Within vdW-DF-cx, Co$_2$NiSi$_6$ (C2/c) (remark: doubtful: it includes the strain energy of another functional's geometry) is found to have a formation energy per atom of -0.5 eV per atom. Within PBEsol, 8H-SiC (P6$_3$mc) (+2% (0001) biaxial strain) (remark: without LO-TO splitting) is found to have a highest phonon wavenumber at q = 0 (without LO–TO splitting) of 924 1/cm. Measurements on unstrained SiC (3-layer polytype, F-43m) find a highest zone-centre phonon of 795 cm⁻¹ (Raman). Al$_3$InP$_4$ (Amm2) (uniaxial [100] strain of +0.75%) was studied in AM05, where its volume per atom equals 22 A^3/atom. Within PBEsol, TiNi$_2$Ag (Fm$\bar{3}$m) is found to have a lowest optical phonon frequency at Γ (imaginary shown as negative) of 158.0 1/cm. Within PBE, HfVN2 (P3m1) is found to have a ρ$_{calc}$ of 10.35 g/cm3, a mean NN distance of 2.155 Å, a unit-cell edge length a of 3.126 Å, a unit cell dimension c of 14.64 Å and an average distance from the V site to its 6 nearest neighbors of 2.140 Å. Within PET-OMat-S (machine-learned potential), tetragonal TiH$_2$ is found to have an arithmetic mean of the Voigt and Reuss shear moduli of 9.29 GPa, a Young's modulus (Voigt–Reuss–Hill average) of 27.22 GPa, an elastic modulus C$_{11}$ of 207.6 GPa, an elastic modulus C$_{12}$ of 103.4 GPa, an elastic modulus C$_{13}$ of 111.9 GPa and an elastic modulus C$_{33}$ of 133.3 GPa. CsCl-type CoFe (-1% (001) biaxial strain) was studied in MEAM (force field) (remark: without LO-TO splitting), where its highest phonon wavenumber at q = 0 (without LO–TO splitting) equals 292 1/cm. Within PBE, a freestanding sheet of WS$_2$ (uniaxially strained in-plane by +3.2%, normal to a shortest lattice vector) is found to have an EA of 4.1 eV. Within PBEsol, rock-salt MgS (Fm-3m) (-1.5% uniaxial strain along [001]) is found to have a volume per atom of 17 A^3/atom. In experiments on unstrained MgS (Fm-3m), the volume is 17.61 Å³/atom (diffraction). Within LDA, TiMo$_3$N$_2$ (Imm2) (-1% (001) biaxial strain) is found to have a mean density of states in a window of roughly ±0.2 eV centred on E$_F$ of 0.357 states/eV per atom, a ΔE vs. the undeformed cell of 4.925 meV per atom and a half-trace of the in-plane stress tensor (compression negative) of -6.941 GPa. WGeSi (I4mm) was studied in LDA, where its mean density of states in a window of roughly ±0.2 eV centred on E$_F$ equals 0.162 states/eV per atom and its Fermi-surface average of v$_F$ equals 4.793 10⁵ m/s. Within PBE, Ca$_3$Cu$_7$NiSn$_4$ (P6$_3$mc) is found to have a maximum spin magnetic moment on a single atom of 0.000 μ_B. TiS$_2$ (P6$_3$/mmc) (uniaxial [0001] strain of -0.5%) was studied in LDA (remark: without LO-TO splitting), where its highest phonon wavenumber at q = 0 (without LO–TO splitting) equals 403 1/cm. InAl$_2$GaN$_3$Sb (P1) was studied in PBEsol, where its mean density of states in a window of roughly ±0.4 eV centred on E$_F$ equals 0.145 states/eV per atom. IrAl (Pm-3m) (on the lattice of FeAl) was studied in HSEsol, where its calculated band gap equals 0.0 eV. wurtzite AlAs (P63mc) was studied in PET-MAD-S 1.6 (machine-learned potential), where its elastic modulus C$_{44}$ equals 31.80 GPa, its Poisson's ratio ν$_H$ in the Hill approximation equals 0.259, its Vickers hardness predicted by an empirical model equals 6.002 GPa, its polycrystalline longitudinal sound velocity equals 5.758 km s⁻¹, its transverse sound velocity v$_t$ of the polycrystalline aggregate equals 3.284 km s⁻¹ and its elastic Debye temperature θ$_D$ equals 382.3 K. Experiment gives AlAs (F-43m) a Poisson's ratio of 0.27, a Knoop hardness of 5 GPa and a longitudinal speed of sound of 5.7 km/s (approximate, derived from GaAs/AlAs superlattice line frequencies with elastic model, along growth axis, Raman folded acoustic phonons). Experiment gives AlAs (cubic, F-43m) a Debye temperature of 417 K (300 K).